Calculated properties

anatase-type ZrO₂, lattice fixed to that of SnO₂
functional: GW (G₀W₀@PBE)
calculated smallest direct gap: 5.812 eV
experiment: unstrained ZrO2 (monoclinic, P21/c): smallest direct gap 5.3 eV (electron energy loss spectroscopy)

In2AlP2Sb (space group Imm2), -2% biaxial strain in the (001) plane
functional: DFT-LDA
calculated smallest direct gap: 0.198 eV

K2PtSeS (space group Pmmm), -2.4% biaxial strain in the (001) plane
functional: DFT (PBE)
calculated smallest direct gap: 1.521 eV

LaScO₃ (space group No. 156)
functional: DFT (PBEsol)
calculated smallest direct gap: 3.766 eV
experiment: LaScO3 (Pnma): band gap 6.0 eV (onset of optical conductivity)

SnGeSi₄ (space group No. 44)
functional: HSE03
calculated smallest direct gap: 0.713 eV

zinc-blende SnC (space group F-43m)
functional: optB88-vdW
calculated smallest direct gap: 0.521 eV

Cs2RbInF6 (space group Fm-3m)
functional: PBE+D3+SOC
calculated smallest direct gap: 5.429 eV

PbCdTe₂ (space group No. 8)
functional: AM05
calculated smallest direct gap: 1.253 eV

CsAlO₂ (space group No. 227)
functional: HSE06@PBE
calculated smallest direct gap: 6.229 eV

rock salt LiCl, -2% [111] uniaxial strain
functional: BLYP
calculated smallest direct gap: 6.142 eV
experiment: unstrained LiCl (rock-salt, Fm-3m): band gap 9.5 eV (approximate)

Al4TeSeS2 (space group P3m1), +1.5% biaxial strain in the (0001) plane
functional: HSE06 hybrid DFT
calculated smallest direct gap: 1.965 eV

Pb₂SSe (space group No. 166)
functional: rev-vdW-DF2
calculated smallest direct gap: 0.365 eV
experiment: PbS0.5Se0.5 (alloy, Fm-3m): band gap 0.33 eV (300 K)